Computed values

Q: What does r²SCAN give for Ce7Ni3 in P6_3mc?
A: The net magnetic moment μ is 0.00 Bohr magnetons per atom.

Q: What does r2SCAN+rVV10 give for Eu4AsSe3 in I4/mmm?
A: The net magnetic moment μ is 3.38 Bohr magnetons per atom.

Q: What does r²SCAN give for YSc2Ga in P4/mmm?
A: The net magnetic moment μ is 0.11 Bohr magnetons per atom.

Q: What does r²SCAN give for CrNi8Ir2 in C2/m?
A: The net magnetic moment μ is 0.17 Bohr magnetons per atom.

Task: estimate the r²SCAN result for Pd12Ag3Au in P4/mmm.
Answer: net magnetic moment μ 0.16 Bohr magnetons per atom

Q: What does r2SCAN+rVV10 give for Na2Sr3PaS6 in C2/m?
A: The net magnetic moment μ is 0.08 Bohr magnetons per atom.

Task: estimate the r2SCAN+U result for Rb2PaNp3O12 in P-1.
Answer: net magnetic moment μ 0.11 Bohr magnetons per atom

Q: What does r²SCAN give for Ti3Mn3GeSi2 in P-62m?
A: The net magnetic moment μ is 0.84 Bohr magnetons per atom.

Q: What does r²SCAN give for Y2Co5GaB2 in P4/mbm?
A: The net magnetic moment μ is 0.01 Bohr magnetons per atom.

Task: estimate the r²SCAN result for ScTi2Al5 in I4/mmm.
Answer: net magnetic moment μ 0.00 Bohr magnetons per atom

Task: estimate the r2SCAN+rVV10 result for LiYNpS4 in Imma.
Answer: net magnetic moment μ 0.00 Bohr magnetons per atom

Q: What does r2SCAN+U+rVV10 give for K3AgCo2Br8 in P-3m1?
A: The net magnetic moment μ is 0.00 Bohr magnetons per atom.

Q: What does r²SCAN give for Mo3Fe8Ru in P3m1?
A: The net magnetic moment μ is 1.81 Bohr magnetons per atom.

Task: estimate the r²SCAN result for MgNiIrGa in F-43m.
Answer: net magnetic moment μ 0.08 Bohr magnetons per atom

Task: estimate the r²SCAN result for NaCuHg2F8 in Cmmm.
Answer: net magnetic moment μ 0.00 Bohr magnetons per atom

Task: estimate the r²SCAN result for Sr10CuRu4O20 in I4/m.
Answer: net magnetic moment μ 0.03 Bohr magnetons per atom

Task: estimate the r²SCAN result for NbFe3 in P63/mmc.
Answer: net magnetic moment μ 1.54 Bohr magnetons per atom

Task: estimate the r2SCAN+rVV10 result for Na4UTe5 in I4/m.
Answer: net magnetic moment μ 0.00 Bohr magnetons per atom

Q: What does r2SCAN+U+rVV10 give for NaTl2MnCl6 in I4/m?
A: The net magnetic moment μ is 0.40 Bohr magnetons per atom.

Q: What does r²SCAN give for Ce2VCdAs2O2 in P-4m2?
A: The net magnetic moment μ is 0.62 Bohr magnetons per atom.

Q: What does r2SCAN+rVV10 give for FeZr6Br14 in Cmce?
A: The net magnetic moment μ is 0.00 Bohr magnetons per atom.

Q: What does r²SCAN give for KCrSe2 in R3m?
A: The net magnetic moment μ is 0.75 Bohr magnetons per atom.
Experiment gives KCrSe2 (R-3m) a saturation moment per atom of 0.6825 μB (in a saturating field, 2 K, vibrating-sample magnetometry).

Task: estimate the r²SCAN result for Sc5Sb2As2 in Cmce.
Answer: net magnetic moment μ 0.28 Bohr magnetons per atom

Q: What does r²SCAN give for Ca3Ag(CO3)4 in C2?
A: The net magnetic moment μ is 0.05 Bohr magnetons per atom.